First-principles data

Task: estimate the DFT-PBEsol result for GaAl2InO6 (R3) (remark: doubtful).
Answer: harmonic mean of the directional hole effective masses 1.853 m_e

Task: estimate the rev-vdW-DF2 result for PbSi₃C₃Sn (P3m1, no. 156).
Answer: density ρ 6.067 g/cm³, avg. NN distance rNN 2.064 Å, unit-cell parameter a 3.137 Å, c-axis length 14.33 Å and average Pb-site bond length (first coordination sphere) 2.811 Å

Task: estimate the DFT-PBEsol result for ordered Cd₀.₂₅Zn₀.₇₅Te (Cm, no. 8) (-2.25% biaxial (001) strain at constant perpendicular cell length).
Answer: effective mass of electrons 0.09 m_e

Q: What does DFT-PBE give for KAgMnS₂ (I4̄m2, no. 119) (remark: not the ground state; doubtful: it includes the strain energy of another functional's geometry)?
A: The formation energy from the elements is -0.61 eV atom⁻¹.

Q: What does DFT-PBE give for Hg3Sb2 (Pn-3m)?
A: The density ρ is 8.476 g/cm³, the avg. NN distance rNN is 2.996 Å, the unit-cell parameter a is 6.919 Å and the avg. NN distance at the Sb site (6 neighbors) is 2.996 Å.

Q: What does DFT-PBEsol give for PdAg₂ZnAl₄ (Amm2, no. 38) ((010) plane strained biaxially by +1.6%)?
A: The unit-cell parameter a is 8.339 Å, the b-axis length is 2.902 Å, the c-axis length is 10.48 Å, the density ρ is 6.486 g/cm³, the avg. NN distance rNN is 2.655 Å and the minimum distance from Ag to its nearest neighbors is 2.791 Å.

Task: estimate the PET-MAD-S 1.6 (machine-learned potential) result for Hf3Ge3N8 (R3).
Answer: GH 23.70 GPa, modulus of elasticity (Hill average) 67.69 GPa, C11 194.0 GPa, C12 115.0 GPa, C13 134.1 GPa and C33 295.9 GPa

Task: estimate the Stillinger-Weber (force field) result for HgZnTe2 (R3m) (-1% biaxial strain in the (11-20) plane).
Answer: volume per atom 30.6 Å^3/atom

Q: What does AM05 give for ScTaO₄ (I4̄m2, no. 119) (uniaxial strain ∥ [100]: +1.5%)?
A: The effective mass of electrons is 0.46 m_e.

Q: What does DFT-PBE give for ordered PbGe₀.₅Sn₀.₅ (R3m, no. 160)?
A: The formation energy from the elements is 0.22 eV atom⁻¹.

Q: What does DFT-PBE give for YTaO4 (I41md) (on the lattice of ScTaO4)?
A: The avg. NN distance rNN is 1.970 Å and the avg. NN distance at the Y site (6 neighbors) is 2.162 Å.

Q: What does rSCAN give for cubic CdTe (F4̄3m, no. 216) (uniaxial strain ∥ [001]: +2.4%)?
A: The volume per atom is 35.5 Å^3/atom.
In experiments on unstrained CdTe (F-43m), the volume is 34.01 Å³/atom (diffraction).